DFT results

compound & symmetry & system & functional & remark & result & lab value \\
\hline
AgAlO2 & Pna21 & Nb substituting for Ag, 1 in 8 & DFT (PBEsol) & doubtful & ΔE$_{sub}$ 0.3 eV & - \\
Ta$_{4}$Al$_{3}$ & #191 & neutral interstitial N ($\mathrm{N_{i}}$), 28-atom host supercell & r2SCAN meta-GGA & - & displacement d$_{max}$ of the most displaced host atom 0.444 Å & - \\
Ba$_{2}$Zn & #139 & Ag-on-Zn substitution (AgZn), 1-in-9 replacement & r2SCAN+rVV10+SOC & - & average DOS within approximately ±0.4 eV of the Fermi level 0.913 states/eV per atom & - \\
Cd$_{3}$Zn$_{5}$Te$_{8}$ & #1 & Cl-on-Te substitution (ClTe) (site 7 of 8), 1-in-16 replacement & HSE06 hybrid DFT & doubtful: it includes the strain energy of another functional's geometry & ΔE$_{sub}$ 0.9 eV & - \\
CaLaS$_{2}$(110) surface & #123 & thickness t = 17.2 Å & WC & doubtful: it includes the strain energy of another functional's geometry & specific surface energy 0.6 J/m2 & - \\
SrCuO$_{2}$ & #63 & Mo-on-Cu substitution (MoCu), 1-in-8 replacement & HSE06 hybrid DFT & - & average DOS within approximately ±0.4 eV of the Fermi level 0.046 states/eV per atom; largest atomic spin magnetic moment 0.677 μ_B & - \\
Be$_{2}$SSe & #122 & Sb-on-S substitution (SbS), 1-in-8 replacement & r2SCAN meta-GGA & - & ΔE$_{sub}$ 4.2 eV & - \\
disodium peroxide & #12 & - & PBEsol+D3 & - & volume per atom 13 Å3/atom & NaO (P-62m): volume 12.48 Å³/atom (diffraction) \\
wolframite-type gallium orthotantalate(001) surface & - & thickness t = 9.9 Å & SCAN+rVV10 & - & electron affinity χ 3.9 eV & - \\
SrLa2InN & P2/m & - & DFT (PBEsol) & - & average DOS within approximately ±0.4 eV of the Fermi level 0.627 states/eV per atom & - \\
RbHgBiBr$_{6}$ & #149 & - & MACE-MPA-0+D3(BJ) (machine-learned potential) & without LO-TO splitting & ω$_{max}$(Γ) 152 cm^-1 & - \\
TiAg$_{2}$ & #191 & - & EAM (force field) & - & elastic constant C$_{44}$ 16.20 GPa; Poisson's ratio from the Hill-averaged bulk and shear moduli 0.376; speed of sound (longitudinal, polycrystalline) 4.388 km/s; transverse acoustic velocity v$_{T}$ in polycrystalline form 1.957 km/s; Debye temperature derived from elastic moduli 251.9 K & - \\